Calculated properties

According to PBEsol, BaPbNb₂O₆ (space group P4/mmm) (ordering with P4/mmm symmetry, 67% of pairs unlike) has a calculated band gap of 0.0 eV.
According to r2SCAN+SOC, fluorite TiO2 (space group Fm-3m) has a calculated band gap of 1.5 eV. Measurements on TiO2 (phase not stated) find a band gap of 3.1 eV (approximate).
According to PBE, cubic cesium lead bromide (space group Pm3̄m) has a calculated band gap of 1.7 eV.
At the PBEsol+D3(BJ) level, low cristobalite (silica) shows a calculated band gap of 5.6 eV. Experimentally, SiO2 (hexagonal, P3121) has a band gap of 8.9 eV (direct).
At the r2SCAN level, WMoS₄ (space group R3m) (+1.5% (0001) biaxial strain) shows a calculated band gap of 0.7 eV. Measurements on Mo0.5W0.5S2 (R3m) find an optical gap of 1.87 eV (nanostructure, 1 layer, 295 K, reflectance contrast).
According to WC, sodium ferrite (space group R3̄m) (ferromagnetic (101̄1) planes stacked antiferromagnetically) has a calculated band gap of 0.0 eV.
At the SCAN level, Cd4SeTe3 (space group R3m) shows a calculated band gap of 0.7 eV.
At the HSE06 level, cubic perovskite cesium calcium fluoride shows a calculated band gap of 9.3 eV.
According to r2SCAN, Sc₂InAlO₆ (space group R3) has a calculated band gap of 4.6 eV.
According to optB88-vdW, PbGeC₂ (space group P4̄m2) (same cell size and shape as PbSiC₂) has a calculated band gap of 0.6 eV.
At the LDA level, Ni7Al2Pb2 (space group P-6m2) (on the lattice of Ni7Al2Ge2) shows a calculated band gap of 0.0 eV.
According to LDA, PbZnTe2 (space group P63mc) has a calculated band gap of 0.5 eV.
At the PBE level, HfC (space group P63mc) (-1.5% biaxial strain in the (0001) plane) shows a calculated band gap of 0.7 eV.
At the GW (G₀W₀@PBE) level, InGaN₂ (space group P3m1) (under +1.2% shear between [0001] and [11̄00]) shows a calculated band gap of 1.0 eV. In the lab, In0.5Ga0.5N (alloy, wurtzite, P63mc) shows a band gap of 1.75 eV (film, 295 K, optical absorption).
At the PBE+D2 level, Mo₂SSe₃ (space group P3m1) shows a calculated band gap of 0.7 eV.
According to PBEsol, Cu₄Ga₂O₇ (space group P6₃/mmc) has a calculated band gap of 0.0 eV.
At the PBE0@PBE level, Ba₄Zr₃SnO₁₂ (space group P4/mmm) (ε_biax = +2% in the (001) plane, all other strains zero) shows a calculated band gap of 4.8 eV.
According to HSE06, ScIn₃N₄ (space group P3m1) (+1.6% (0001) biaxial strain) has a calculated band gap of 1.6 eV.
According to PBEsol, MgCd₂HgSe₄ (space group Cm) has a calculated band gap of 0.5 eV.
According to HSE06@PBE, Sn₃PtS₇Se (space group R3m) (uniaxial strain ∥ [0001]: -0.5%) has a calculated band gap of 1.4 eV.
According to PBEsol, zinc silicon nitride (space group P3m1) (uniaxial strain ∥ [0001]: -1%) has a calculated band gap of 0.7 eV.
At the r2SCAN level, Ta₅NbN₆ (space group Cm) (pressure: 20 GPa) shows a calculated band gap of 0.0 eV.
According to GW (G₀W₀@PBE), wurtzite aluminum nitride (space group P6₃mc) (-0.5% (101̄0) biaxial strain) has a calculated band gap of 5.7 eV. Experiment gives unstrained AlN (adamantine, P63mc) a band gap of 6.2 eV (300 K).
According to PBEsol, Ti₂CSi (space group Pmmn) (pressure: 12 GPa) has a calculated band gap of 0.0 eV.